DFT results

| Formula | Space group | System | Functional | Calculated energy gap [eV] | experimental value |
|---|---|---|---|---|---|
| Na2AlBSe4 | I-4 | - | DFT-HSE06 | 3.70 | - |
| orthorhombic Cs3SbO4 | No. 44 | - | SCAN0 | 5.38 | - |
| orthorhombic Y3Si5N9O | No. 57 | - | B3PW91 | 4.20 | band gap 4.0 eV (powder) |
| LaYO3 | Imma | - | WC | 3.71 | - |
| cubic Rb2CaHgF6 | No. 225 | - | rMS-RPBEl | 3.53 | - |
| tetragonal FeCo2Ni9 | No. 123 | at 4 GPa | DFT-HSE06 | 0.00 | - |
| pre-perovskite PbTiO3 | I4/m | - | DFT-r2SCAN | 2.62 | - |
| triclinic C26H26Br2N2S3 | No. 2 | - | HISS | 1.70 | - |